* chalcopyrite TlCuTe₂: DFT-LDA volume 30 Å³ per atom
* C₄S₆ (No. 14): HSE06+D3(BJ) volume 19 Å³ per atom; vs measured: volume 19.62 Å³/atom (293 K, diffraction)
* AlZn₂Mn₃ (No. 65): PET-OMat-S (machine-learned potential) volume 13 Å³ per atom
* NiV₅ (No. 65), pressure: 6 GPa: MEAM (force field) volume 13 Å³ per atom
* SnIn₂Ni₃ (No. 191): r2SCAN+rVV10 volume 17 Å³ per atom
* In (R-3m): optPBE-vdW volume 28 Å³ per atom; vs measured: In (I4/mmm): volume 26.02 Å³/atom (diffraction)
* Au₅Pd (No. 65): SevenNet-l3i5 (machine-learned potential) volume 18 Å³ per atom
* Al₂In₃P₃Sb₂ (No. 44): HSE06 hybrid DFT volume 27 Å³ per atom
* Ga₂NbZr₃C₂ (No. 156): r2SCAN meta-GGA volume 16 Å³ per atom
* kesterite ZnCu₂GeS₄ (No. 82), +3% isotropic strain within the (100) plane: DFT (PBEsol) volume 19 Å³ per atom
* Pt₂Cs₄S₂TeSe (No. 8), pressure: 6 GPa: r2SCAN meta-GGA volume 28 Å³ per atom
* alpha-Ti (P63/mmc), -2% uniaxial strain along [0001]: MS-PBEl volume 17 Å³ per atom; vs measured: unstrained Ti (P63/mmc): volume 17.66 Å³/atom (diffraction)
* InBiSb₂S₆ (No. 8), pressure: 2 GPa: r2SCAN+D3(BJ) volume 23 Å³ per atom
* SnSrO₃ (No. 74): rigid-ion Morse (force field) volume 13 Å³ per atom; vs measured: SnSrO3 (Pnma): volume 13.07 Å³/atom (diffraction)
* Li2LaAlO4 (I-42m): DFT-LDA volume 11 Å³ per atom
* Al₅PAs₂Sb₂ (No. 44): HSE12s volume 25 Å³ per atom
* SnCu₂ZnTe₃Se (No. 8): SevenNet-0 (machine-learned potential) volume 28 Å³ per atom
* GaCaP (No. 129): DFT (PBEsol) volume 22 Å³ per atom
* CuNiSr₂Sb₂ (No. 187), +2.4% isotropic strain within the (0001) plane: HISS+SOC volume 27 Å³ per atom
* Cd₃MgAs₈ (No. 21): r2SCAN meta-GGA volume 25 Å³ per atom
* SrZnO2 (R-3m): SCAN+rVV10 volume 19 Å³ per atom; vs measured: SrZnO2 (Pnma): volume 13.90 Å³/atom (diffraction)
* Ru₂Lu (No. 227): DFT (PBEsol) volume 17 Å³ per atom
* Ag₂CaSiSTe₃ (No. 8): PET-OMat-S (machine-learned potential) volume 30 Å³ per atom
* CaAu (No. 63): DFT-LDA volume 26 Å³ per atom
* BaLaCu2As2 (P-3m1): DFT-LDA volume 22 Å³ per atom
* Zn₆SSe₄Te (No. 156): DFT (PBEsol) volume 23 Å³ per atom
* Sn₄PtPd₂ (No. 12): DFT (PBEsol) volume 20 Å³ per atom
* ZrHf₂GeO₈ (No. 21): SevenNet-l3i5+D3(BJ) (machine-learned potential) volume 13 Å³ per atom
* KHIBr (P63mc): DFT (PBEsol) volume 40 Å³ per atom
* Nb3Ge5As (C2): r2SCAN meta-GGA volume 16 Å³ per atom
* TaLi₃SSe₃ (No. 160): DFT (PBEsol) volume 29 Å³ per atom
* AlGe₂Sb (No. 122): DFT (PBEsol) volume 26 Å³ per atom